Calculations on PtS4Sn in C2/m ((001) biaxial strain, ε_∥ = +3%, ε_⊥ = 0) with PBE+D3(BJ) (remark: without LO-TO splitting) yield a top zone-centre optical mode of 323 cm^-1. Calculations on SSe3Zr4 in Pm-3m with DFT-PBE yield a heat of formation of -1.08 eV/atom. Calculations on GaN2Y in P3m1 (lattice fixed to that of InGaN2) with rSCAN yield a direction-averaged hole mass m_h (harmonic mean) of 1.536 mₑ. With DFT-r2SCAN, we obtain for GeSi4Sn3 in P2 (-2% equibiaxial strain in (001)) a density of electronic states g(E) within roughly 0.2 eV on either side of the Fermi level of 0.019 states/eV per atom, an energy difference ΔE with respect to the unstrained lattice of 7.982 meV per atom and a mean in-plane normal stress in the tension-positive convention of -2.569 GPa. Calculations on BiK3Nb2O9 in P4mm with SevenNet-0 (machine-learned potential) (remark: without LO-TO splitting) yield a top zone-centre optical mode of 715 cm^-1. Calculations on a nanosheet of thallium monoiodide with r²SCAN+rVV10 yield a valence band maximum below the vacuum level of 5.40 eV. In experiments on unstrained MoN (P63mc), the volume is 10.01 Å³/atom (diffraction). Calculations on NiAs-type MoN in P63/mmc (+2.4% uniaxial strain along [0001]) with DFT-PBEsol yield a mean atomic volume of 9.9 Å^3/atom. Calculations on TaV2 Laves phase in Fd-3m (-1% uniaxial strain parallel to [001]) with MACE-MPA-0 (machine-learned potential) yield a frequency of the lowest Γ-point optical mode (negative values denote imaginary frequencies) of 132.0 cm^-1. Calculations on BiCl6K2Li in P4/mmm with PET-OMat-S (machine-learned potential) yield a single-crystal elastic constant C11 of 58.42 GPa, a single-crystal elastic constant C12 of 9.23 GPa, a single-crystal elastic constant C13 of 8.18 GPa, a single-crystal elastic constant C33 of 18.78 GPa and a single-crystal elastic constant C44 of -1.67 GPa. In experiments on Ca3OPb (Pm-3m), the volume is 22.77 Å³/atom (diffraction). With PBE+D3(BJ), we obtain for antiperovskite Ca3OPb a mean atomic volume of 22.7 Å^3/atom. With DFT-PBE, we obtain for CsCl-type CoSi in Pm-3m (on the lattice of CoAl) a magnetic moment per atom of 0.34 μB per atom. Experiment gives TiO2 (P42/mnm) a volume of 10.40 Å³/atom (diffraction). Calculations on fluorite TiO2 in Fm-3m with PET-OMat-S+D3(BJ) (machine-learned potential) yield a mean atomic volume of 9.3 Å^3/atom.